First-principles data

crystal  symmetry  case  observed  functional  remark  atomic volume [Å3/atom]
rhombohedral CdMnS₂  R3m  -  -  DFT-PBE  not the ground state  24
hcp Tc  -  -  volume = 14.30 Å³/atom (diffraction)  DFT-PBE  -  14
ZnCdAl4Se8  C2  -  -  DFT-r2SCAN  -  25
rhombohedral InGaAl₂O₆  R3  6 GPa  -  PET-OMat-S (machine-learned potential)  -  10
orthorhombic GeSb₂Se₂Te₂  Imm2  -  -  PET-OMAD-S (machine-learned potential)  -  28
orthorhombic OsRuB₄  Pmm2  -  -  DFT-r2SCAN  -  9
Ge5Si7  P3m1  -1.5% biaxial strain in the (10-10) plane  -  PET-OMat-S (machine-learned potential)  -  21
trigonal HfTe₂  P-3m1  -  -  DFT (LDA)  -  27
rhombohedral MgZnSn₂O₆  R3  +1.2% (0001) biaxial strain  -  rigid-ion Morse (force field)  -  12
orthorhombic ordered LaCl₁.₅I₁.₅  Amm2  under uniaxial strain of -1.5% in the [100] direction  -  PBE+D3(BJ)  -  31
MoSn2Se6  R-3  -  -  DFT (LDA)  -  24
tetragonal ordered Hf₀.₂₅Zr₀.₇₅O₂  P-4m2  -  -  DFT-PBE  -  11
TiNi2In  Fm-3m  -0.75% biaxial strain in the (001) plane  -  DFT-PBEsol  -  14
orthorhombic ZnBi  Pbca  +4.5% (001) biaxial strain  unstrained ZnBi (P63mc): volume = 33.44 Å³/atom (diffraction)  DFT (LDA)  -  27
rhombohedral InVC₂  R3m  -  -  DFT-PBE  -  14
cubic ScCuCdAl  F-43m  -  -  PET-OMat-S (machine-learned potential)  -  18
trigonal Sn₂GeSeTe₂  P-3m1  -1% (10-10) biaxial strain  -  DFT-PBE  -  29
tetragonal Ba₂HgCoO₄  P4/mmm  -  -  DFT-PBEsol  -  17
rhombohedral Cu₂TiWO₆  R-3  -  -  PET-MAD-S 1.6 (machine-learned potential)  -  10
nitratine (NaNO3)  R-3c  at 3 GPa  NaNO3 (R-3c) at ambient pressure: volume = 12.28 Å³/atom (diffraction)  DFT (LDA)  -  11
monoclinic Sn₂OH₂  C2/m  -  -  rev-vdW-DF2  -  17
orthorhombic CrFePtNi  Pmm2  +0.75% (100) biaxial strain  -  DFT-r2SCAN  -  13
rhombohedral YCdInO₄  R3m  -  -  DFT-PBEsol  -  15
rhombohedral MgCdSSe  R3m  under uniaxial strain of +1.5% in the [11-20] direction  -  PET-OMat-S+D3(BJ) (machine-learned potential)  -  26